Computed values

1. Rb2HCl (space group P4/mmm): r2SCAN volume 33.3 Å³/atom
2. AsInO3 (space group Pnma): PBEsol volume 12.5 Å³/atom
3. SrGaSiH (space group P3m1), -2.4% biaxial strain in the (10-10) plane: PBEsol+D3 volume 17.2 Å³/atom; vs experiment: unstrained SrGaSiH (P3m1): volume 19.00 Å³/atom (diffraction)
4. MnRb2CsO4 (space group I-42m): HSE06 volume 21.9 Å³/atom
5. AlInS2 (space group I4/mcm): r²SCAN+rVV10 volume 22.3 Å³/atom
6. VTiZr2S8 (space group P-3m1), P = 1 GPa: HSE06+D3(BJ) volume 18.8 Å³/atom
7. Cd2TeSO8 (space group P-4m2): SevenNet-l3i5 (machine-learned potential) volume 28.2 Å³/atom
8. PbTaCa2O6 (space group R3): PBEsol volume 13.9 Å³/atom